With MACE-MPA-0 (machine-learned potential), we obtain for TiWO5 (Pmn21) a Hill shear modulus of 59.47 GPa, a Hill-averaged Young's modulus of 157.1 GPa, a polycrystalline Poisson's ratio ν (Hill average) of 0.321, a polycrystalline longitudinal sound velocity of 6.469 km/s, a transverse sound velocity vt of the polycrystalline aggregate of 3.321 km/s and a Debye temperature ΘD from the average sound velocity of 462.6 K.
Calculations on CdSn2O3 (C2/m) (-1.2% uniaxial strain along [010]) with r²SCAN+D3(BJ)-ATM yield an electron band mass of 0.44 m0.
Calculations on SnBi2Sb2Te7 (P3m1) (ε_biax = +2.4% in the (0001) plane) with optB88-vdW (remark: doubtful: the gap is so narrow that the bands may be crossed or inverted) yield a calculated VBM–CBM gap of 0.10 eV.
Calculations on MoWO5 (I4mm) (3 GPa) with PET-OMat-S (machine-learned potential) yield a cell volume per atom of 18.0 Å^3/atom.
In the lab, Li2IrO3 (Fddd) shows an ordered moment of 0.47 μB (for Ir, for a moment that rotates on an ellipse, at 5.6 K, by neutron diffraction, on a powder). Calculations on Li2IrO3 (C2/m) (uniaxial strain ε = +2% along [001]) with vdW-DF-cx yield a largest single-site spin moment (m_max) of 0.548 Bohr magnetons, an E(ε) − E(0) of 0.762 meV atom⁻¹ and a uniaxial stress (tension positive) of 0.986 GPa.
Calculations on CSiO4 (I41md) (+2.4% uniaxial strain along [110]) with mBJ yield a calculated minimum vertical band gap of 6.567 eV.
When Cs2S (Pnma) is measured, the volume is 39.93 Å³/atom (diffraction). With PBEsol, we obtain for Cs2S (P63/mmc) a cell volume per atom of 36.3 Å^3/atom.
When FeF2 (P42/mnm) is measured, the bulk modulus is 100 GPa (rutile, single crystal, 298 K, isothermal, K' fixed at 4.65, X-ray diffraction compression). With PBE, we obtain for rutile FeF2 (P42/mnm) a K0 of 96 GPa.
Calculations on TiGaCl6 (R3) with optB88-vdW yield a cell volume per atom of 23.0 Å^3/atom.
Measurements on NiSi (Pnma) at ambient pressure find a volume of 12.10 Å³/atom (diffraction). With r2SCAN, we obtain for NiSi (F-43m) (12 GPa) a cell volume per atom of 15.2 Å^3/atom.
With PBE+D3(BJ), we obtain for Al2B2N3P (P-6m2) a cell volume per atom of 12.7 Å^3/atom.
With PBE, we obtain for cubic antiperovskite Ba3NSb (Pm-3m) a D_calc of 5.312 g/cm³, a mean nearest-neighbour distance of 3.006 Å, an a-axis lattice constant of 5.553 Å and an average Ba-site bond length (2 nearest neighbors) of 2.776 Å.
With PBEsol, we obtain for InGaAlP3 (P3m1) (remark: doubtful) a mean clamped-ion dielectric constant of 10.07.
Calculations on In2GaAlN4 (I-4) with PBE0@PBE yield a calculated VBM–CBM gap of 2.65 eV.
Calculations on Y2RhZn (P4/mmm) (+3% biaxial strain in the (001) plane) with PBE yield a cell volume per atom of 22.2 Å^3/atom.
With PBE, we obtain for CdZnSSe (Pmm2) an electron band mass of 0.11 m0.
With PBE0, we obtain for In5AlP2As4 (Pm) (ε_biax = -1.6% in the (001) plane) a calculated minimum vertical band gap of 1.552 eV.
With MACE-MPA-0 (machine-learned potential), we obtain for a sheet of GeSSe (-1.5% biaxial strain in its plane) (remark: without LO-TO splitting) a maximum zone-center phonon frequency (no LO-TO splitting) of 314 cm⁻¹.
With LDA, we obtain for GeSiS2Se2 (C2) ([001] axis strained by +1%, remaining dimensions unchanged) a static dielectric constant ε0 of 10.0.
As measured, unstrained BaTiO3 (cubic perovskite, Pm-3m) has a bulk modulus of 200 GPa. With MACE-MPA-0 (machine-learned potential), we obtain for BaTiO3 (Pm-3m) (with the lattice vectors of PbTiO3) a K0 of 208 GPa.
With PBEsol, we obtain for In2GaAl2N5 (R3m) (+1.2% biaxial strain in the (0001) plane) a cell volume per atom of 12.8 Å^3/atom.
In experiments on RbI (Fm-3m) at ambient pressure, the volume is 49.47 Å³/atom (diffraction). Calculations on NaCl-type RbI (1.5 GPa) with SevenNet-l3i5 (machine-learned potential) yield a cell volume per atom of 46.5 Å^3/atom.
With PET-MAD-S 1.6 (machine-learned potential), we obtain for Sc4InN5 (R-3m) (uniaxial strain ε = -1.5% along [11-20]) an E(ε) − E(0) of 3.096 meV atom⁻¹ and a uniaxial stress (tension positive) of -5.821 GPa.
Calculations on SrCdO2 (P4/mmm) with r²SCAN+rVV10 yield a cell volume per atom of 15.6 Å^3/atom.
With PBE, we obtain for Cd2ZnTe3 (I-4m2) a cell volume per atom of 33.6 Å^3/atom.
Experiment gives TiO2 (rutile, P42/mnm) at ambient pressure a = 4.593, c = 2.961 Å and a density of 4.25 g/cm³. Calculations on rutile TiO2 (P42/mnm) (4.5 GPa) with PBE yield an a-axis lattice constant of 4.608 Å, a unit-cell parameter c of 2.959 Å, a D_calc of 4.221 g/cm³ and a mean nearest-neighbour distance of 1.954 Å.
With r²SCAN+rVV10, we obtain for Hf4S7Se (P3m1) a harmonic average of the effective mass of holes over crystal directions of 0.733 m0.
Calculations on Ca2PbH6 (P-3m1) with SevenNet-0 (machine-learned potential) yield a cell volume per atom of 13.4 Å^3/atom.
With PBEsol, we obtain for Pb3NAs (Pnma) a cell volume per atom of 23.4 Å^3/atom.
Calculations on AuAg2In2 (Aea2) (2 GPa) with PBE (remark: doubtful) yield a density of states within about 0.2 eV of the Fermi energy of 0.373 states/eV per atom.
Calculations on rock salt CaTe with PBEsol yield an electron band mass of 0.36 m0.
With GFN1-xTB (tight binding), we obtain for In3AlP4 (R3m) (ε_biax = +2% in the (0001) plane) an E(ε) − E(0) of 7.513 meV atom⁻¹ and a mean in-plane stress σ∥ (positive = tensile) of 2.340 GPa.